Computed values

According to PBE+D3(BJ), tetragonal GeS$_2$ [I$\bar{4}$2d, tetragonal] has a volume of 23.0 Å^3/atom. Measurements on GeS2 (I-42d) find a volume of 22.88 Å³/atom (diffraction).
At the PET-OMAD-S (machine-learned potential) level, HfMo2SnS8 [C2/m] shows an E$_{form}$ of -0.77 eV atom⁻¹.
At the revPBE level, MgNb$_2$O$_6$ (magnesium niobium oxide) [Pbcn, orthorhombic] shows a theoretical direct gap E$_g$,dir of 3.731 eV. When it is measured, the optical gap is 4.2 eV (single crystal, 15 K, optical absorption edge).
According to DFT (r2SCAN), the Ca-Pb compound Ca$_3$Pb [Pm$\bar{3}$m, cubic] (uniaxial strain ε = +1.6% along [001]) (remark: doubtful: differences from other cells or methods may come from unequal k-meshes, smearings or other settings) has a volume of 32.3 Å^3/atom.
According to WC, 413 MAX phase Ti$_4$AlN$_3$ ((0001) in-plane biaxial strain of +1%) has a strain energy of 3.171 meV atom⁻¹ and a mean in-plane stress (negative in compression) of 4.613 GPa.
At the DFT (PBE) level, W3Cr3Ga2 [Pmm2] (on the lattice of V3Cr3Ga2) shows a density of states within about 0.2 eV of the Fermi energy of 0.553 states/eV per atom.
According to PET-OMAD-S (machine-learned potential), ZrTaAl2 [P4/mmm] has a G$_{Hill}$ of 63.44 GPa, a Young's modulus (Voigt–Reuss–Hill average) of 164.0 GPa, an isotropic Poisson ratio (VRH) of 0.292, a polycrystalline longitudinal sound velocity of 5.282 km/s, a S-wave velocity of the polycrystalline material of 2.861 km/s and a Debye temperature from elastic wave velocities of 366.3 K.
At the LAK level, Ta2MoCo9 [R3m] (+1.6% biaxial strain in the (0001) plane) shows a density of states within about 0.4 eV of the Fermi energy of 0.778 states/eV per atom.
According to r2SCAN+SOC, Ru2PS2Br [P21] (remark: doubtful: the average over energy may be far from the value at the Fermi level itself, and can even change the other way) has a density of states within about 0.4 eV of the Fermi energy of 0.167 states/eV per atom.
At the HSE06@PBE level, MgSe [P63mc] shows a theoretical direct gap E$_g$,dir of 3.436 eV. As measured, MgSe (zincblende, F-43m) has a band gap of 4.0 eV.
According to DFT (PBEsol), 4H-Ge [P6$_3$/mmc, hexagonal] (shear strain of +1.12% between the [1$\bar{1}$00] and [0001] directions) has a mean NN distance of 2.457 Å, a shortest Ge–neighbor distance in the first coordination shell of 2.455 Å and a maximum first-shell bond length around germanium of 2.479 Å.
According to MEAM (force field), L10 NiFe [P4/mmm, tetragonal] ((001) in-plane biaxial strain of -1.2%) has a volume of 11.3 Å^3/atom. Experiment gives unstrained NiFe (P4/mmm) a volume of 11.49 Å³/atom (diffraction).